wurtzite ZnS [P63mc] (-3% biaxial strain in the (11-20) plane) was studied in Stillinger-Weber (force field), where its cell volume per atom equals 19.3 Å3/atom. Experimentally, unstrained ZnS (P63mc) has a volume of 19.81 Å³/atom (diffraction).
Within DFT (PBEsol), rock-salt MgS is found to have a cell volume per atom of 17.4 Å3/atom. Experiment gives it a volume of 17.61 Å³/atom (diffraction).
Within DFT (PBEsol), Li4Zn3CdAs4 [P-43m] is found to have a cell volume per atom of 17.8 Å3/atom.
D022 TaAl3 [I4/mmm] was studied in DFT-LDA, where its cell volume per atom equals 15.2 Å3/atom. In the lab, TaAl3 (I4/mmm) shows a volume of 15.75 Å³/atom (293 K, diffraction).
Within DFT-LDA, bcc Rb (+0.8% biaxial strain in the (001) plane) (remark: doubtful: the k-mesh, or the interpolation on it, may be too coarse) is found to have a cell volume per atom of 77.4 Å3/atom. Measurements on unstrained Rb (Im-3m) find a volume of 88.23 Å³/atom (77 K, diffraction).
B1 CsF (at 6 GPa) was studied in PET-MAD-S 1.6+D3(BJ) (machine-learned potential), where its cell volume per atom equals 22.9 Å3/atom. As measured, CsF (Fm-3m) at ambient pressure has a volume of 27.11 Å³/atom (diffraction).
Hf2Ge [I4/mcm] (+0.75% biaxial strain in the (001) plane) was studied in r2SCAN meta-GGA, where its cell volume per atom equals 19.4 Å3/atom.
Within GFN1-xTB (tight binding), Pd (at 15 GPa) is found to have a cell volume per atom of 14.6 Å3/atom. In the lab, Pd (Fm-3m) at ambient pressure shows a volume of 14.75 Å³/atom (diffraction).
Within PET-OMat-S (machine-learned potential), β-NaN3 (at 9 GPa) is found to have a cell volume per atom of 11.9 Å3/atom.
layered LiCoO2 was studied in PET-OMat-S (machine-learned potential), where its cell volume per atom equals 8.1 Å3/atom. In the lab, it shows a volume of 8.04 Å³/atom (298 K, diffraction).
Within DFT (PBEsol), gray tin (Sn) (+2.25% biaxial strain in the (110) plane) is found to have a cell volume per atom of 36.0 Å3/atom. As measured, unstrained Sn (Fd-3m) has a volume of 34.19 Å³/atom (diffraction).
Within GFN1-xTB (tight binding), C [R-3m] (-1% biaxial strain in the (0001) plane) is found to have a cell volume per atom of 8.5 Å3/atom. As measured, unstrained C (Fd-3m) has a volume of 5.67 Å³/atom (313 K, diffraction).
Within LAK, niggliite (PtSn) is found to have a cell volume per atom of 21.1 Å3/atom. When it is measured, the volume is 19.91 Å³/atom (diffraction).
hexagonal VB2 was studied in DFT (PBE), where its cell volume per atom equals 7.9 Å3/atom. Measurements on VB2 (P6/mmm) find a volume of 7.82 Å³/atom (diffraction).
NbWCN [P3m1] was studied in AM05, where its cell volume per atom equals 10.6 Å3/atom.
B2 CoAl [Pm-3m] (+0.8% biaxial strain in the (001) plane) was studied in PET-OMat-S (machine-learned potential), where its cell volume per atom equals 11.7 Å3/atom.